DFT results

Compound  Symmetry  System  Functional  Remark  Result  observed
Ru4Rh3  P63/m  neutral Rh-on-Ru antisite (next to 5 Rh and 7 Ru), 28-atom cell  DFT (PBEsol)  -  density of states within about 0.4 eV of the Fermi level 1.062 states/eV per atom  -
YRe4Si2  P42/mnm  -  r2SCAN meta-GGA  -  lattice constant a 7.357 Å; lattice constant c 4.128 Å; density 13.23 g/cm³; mean distance to the nearest neighbour 2.518 Å; shortest distance between two atoms 2.438 Å  -
KRbCdCl2Br2  Cmcm  -  HSE06 hybrid DFT  -  density 3.329 g/cm³; mean distance to the nearest neighbour 2.880 Å; lattice constant a 7.456 Å; lattice constant b 16.78 Å; lattice constant c 7.459 Å; mean distance from Rb to its 9 nearest neighbours 3.598 Å  -
MnGe  P213  -  HSE06 hybrid DFT  -  density of states within about 0.4 eV of the Fermi level 0.393 states/eV per atom; spin polarisation near the Fermi level -19.94 %; largest spin moment on one atom 3.117 μB  ordered moment = 1.81 μB (B20, for Mn, neutron powder diffraction)
In3GaSe4  Cm  Pb substituting for In (site 3 of 3), 1 in 12  rVV10  doubtful: it relaxed to a cell whose proportions differ from the given one's by over 8%  net spin moment of the cell 0.138 μB; largest spin moment on one atom 0.016 μB  -
CaF2  Fm-3m  -  SG4  -  theoretical band gap 7.24 eV  band gap = 12.1 eV
TaNbWSi6  Fmm2  (010) surface, slab thickness = 8.0 Å  HSE06 hybrid DFT  doubtful: it includes the strain energy of another functional's geometry  surface energy 2.28 J/m2  -
Zn2Ti3O8  C2/m  neutral titanium-site vacancy (V_Ti) (site 1 of 2), supercell of 26 atoms  HSE06 hybrid DFT  -  net spin moment of the cell 4 μB; largest spin moment on one atom 0.705 μB  -
NbAu2  P6/mmm  molybdenum incorporated on the niobium sublattice (Mo_Nb), substituted fraction x = 1/9  HSE06 hybrid DFT  -  density of states within about 0.4 eV of the Fermi level 0.297 states/eV per atom  -
K4InCl5  I4/m  -  r²SCAN+D3(BJ)  -  theoretical band gap 3.62 eV  -
Ag2HgGeS2Te2  Fmm2  -  HSE06 hybrid DFT  doubtful: it includes the strain energy of another functional's geometry  formation energy -0.21 eV/atom  -
Sc6As3Sb2Bi  C2/m  -  SCAN  -  density of states within about 0.4 eV of the Fermi level 0.188 states/eV per atom  -
alpha-PbO2  Pbcn  (010) surface, 11.9 Å film  r²SCAN+rVV10  -  electron affinity 7.15 eV  -
La3AuZn2  P4/mmm  -  rMS-RPBEl  doubtful: it includes the strain energy of another functional's geometry  formation energy -0.48 eV/atom  -
hexagonal tantalum diboride  -  titanium incorporated on the tantalum sublattice (Ti_Ta), substituted fraction x = 1/8  DFT-LDA  doubtful: it includes the strain energy of another functional's geometry  substitution energy -1.54 eV  -
LaY2AlC  P4/mmm  neutral C vacancy, 40-atom cell, from the pure elements  r2SCAN meta-GGA  -  formation energy 1.19 eV  -
YSc5S6  C2/m  neutral scandium-site vacancy (V_Sc) (site 1 of 3), 36-atom cell, μi = μi(pure element)  r²SCAN+rVV10  -  formation energy 1.06 eV  -
ScCu4In3O8  P2/m  neutral Cu vacancy (site 2 of 2), 32-atom cell  r²SCAN+D3(BJ)-ATM  doubtful  net spin moment of the cell 0.061 μB; largest spin moment on one atom 0.146 μB  -
Cs2H2Hg3OI8  P1  Zn substituting for Hg (4-fold site), 1 in 6  DFT (PBEsol)  -  theoretical widest gap near the Fermi level 1.663 eV; theoretical gap between filled and empty levels 1.663 eV  -
Ga4AlP2As3  Imm2  tellurium incorporated on the arsenic sublattice (Te_As) (site 2 of 3), substituted fraction x = 1/15  PET-MAD-S 1.6+D3(BJ) (machine-learned potential)  -  substitution energy 0.39 eV  -
Rb4AuBr3  Cmmm  neutral Au vacancy, 32-atom cell  DFT (PBEsol)  -  theoretical widest gap near the Fermi level 2.918 eV; theoretical gap between filled and empty levels 0.272 eV  -
SrSb2  P21/m  -  r²SCAN-L  -  density of states within about 0.4 eV of the Fermi level 0.240 states/eV per atom  -
HfPdCu  I4mm  (110) surface, 11.9 Å film  HISS  doubtful: it includes the strain energy of another functional's geometry  surface energy 1.77 J/m2  -
hexagonal gadolinium indate  -  zirconium incorporated on the indium sublattice (Zr_In), substituted fraction x = 1/6  HSE06 hybrid DFT  -  theoretical widest gap near the Fermi level 3.245 eV; theoretical gap between filled and empty levels 0.000 eV  -
RhSbS3  -  tin incorporated on the rhodium sublattice (Sn_Rh) in a sheet, substituted fraction x = 1/8  DFT-LDA  doubtful  work function 5.09 eV  -
orthorhombic perovskite NaOsO3  -  (100) surface, slab thickness = 5.4 Å  HSE06 hybrid DFT  -  density of states within about 0.4 eV of the Fermi level 0.361 states/eV per atom  -
SrCa2O3  P-3m1  -  rigid-ion Morse (force field)  -  shear modulus (Hill average) 56.25 GPa; Young's modulus (Hill average) 142.7 GPa; elastic constant C11 172.3 GPa; elastic constant C12 58.17 GPa; elastic constant C13 76.80 GPa; elastic constant C33 157.7 GPa  -
TiGa2  -  (001) film, ~12 Å thick, outermost Ga replaced by In  SG4  -  work function 3.86 eV  -
Fe2PtNiN  P4/mmm  -  HSEsol  -  largest spin moment on one atom 3.231 μB  -
TiV2Mn  Immm  -  r2SCAN meta-GGA  -  lowest optical phonon at the zone centre (negative if imaginary) 194.7 cm⁻¹  -
Ge7C  Pmm2  -  HSE06 hybrid DFT  -  density of states within about 0.4 eV of the Fermi level 0.037 states/eV per atom  -
Ti3Ga  Pmmn  (100) surface, slab thickness = 9.2 Å  HSE06 hybrid DFT  doubtful: it includes the strain energy of another functional's geometry  surface energy 2.12 J/m2  -